1. Chevrel-phase BaMo6S8: r2SCAN largest local moment 0.17 μ_B, magnetization 0.07 T, absolute DOS spin polarization at EF 6 %, energy gain of the FM state over the most stable alternative spin configuration 9 meV per magnetic atom
2. Sm4Mn3Sb2O6 (I4/mmm): r2SCAN (remark: 4f moments left out) largest local moment 3.95 μ_B, magnetization 0.00 T, absolute DOS spin polarization at EF 0.0 %, energy gain of the FM state over the most stable alternative spin configuration -220 meV per magnetic atom
3. C1 N4 V5 (P-6m2): r2SCAN (remark: the magnetic order is undecided) largest local moment 0.19 μ_B, magnetization 0.08 T, absolute DOS spin polarization at EF 29 %, energy gain of the FM state over the most stable alternative spin configuration 2.5 meV per magnetic atom
4. Al2 Fe1 Mn1 (P4/mmm): r2SCAN largest local moment 3.15 μ_B, magnetization 0.16 T, absolute DOS spin polarization at EF 6 %, energy gain of the FM state over the most stable alternative spin configuration -63 meV per magnetic atom [experiment: Al2 Fe1 Mn1 (alloy, Pm-3m): saturation moment per atom 0.44 μB (2 K, SQUID)]
5. RbVBr3 (P63/mmc): r²SCAN+U+rVV10 largest local moment 2.54 μ_B, magnetization 0.00 T, energy gain of the FM state over the most stable alternative spin configuration -95 meV per magnetic atom [experiment: ordered moment 1.53 μB (for V, neutron diffraction)]
6. Ba2 Ge3 Ra3 (I4cm): r2SCAN (remark: the magnetic order is undecided) largest local moment 0.03 μ_B, magnetization 0.01 T, absolute DOS spin polarization at EF 58 %, energy gain of the FM state over the most stable alternative spin configuration 4 meV per magnetic atom
7. N2 Na1 Sr4 Tl1 (R-3m): r²SCAN+rVV10 largest local moment 0.24 μ_B, magnetization 0.00 T, absolute DOS spin polarization at EF 0.0 %, energy gain of the FM state over the most stable alternative spin configuration -41 meV per magnetic atom
8. Ba8CdGe3 (Pm): r2SCAN largest local moment 0.26 μ_B, magnetization 0.00 T, absolute DOS spin polarization at EF 0.0 %, energy gain of the FM state over the most stable alternative spin configuration -26 meV per magnetic atom
9. ilmenite CoMnO3: r²SCAN+U largest local moment 2.58 μ_B, magnetization 0.00 T, energy gain of the FM state over the most stable alternative spin configuration -52 meV per magnetic atom [experiment: saturation magnetisation 0.161 T (ilmenite, 298 K)]
10. K2 P2 Pd1 (Cmcm): r²SCAN+rVV10 largest local moment 0.10 μ_B, magnetization 0.06 T, absolute DOS spin polarization at EF 24 %
11. Ge1 Ti1 Y1 (P4/nmm): r2SCAN largest local moment 0.75 μ_B, magnetization 0.09 T, absolute DOS spin polarization at EF 35 %, energy gain of the FM state over the most stable alternative spin configuration 38 meV per magnetic atom
12. Ge1 Ni1 Pt2 (P4/mmm): r2SCAN largest local moment 0.58 μ_B, magnetization 0.00 T, absolute DOS spin polarization at EF 0.0 %, energy gain of the FM state over the most stable alternative spin configuration -24 meV per magnetic atom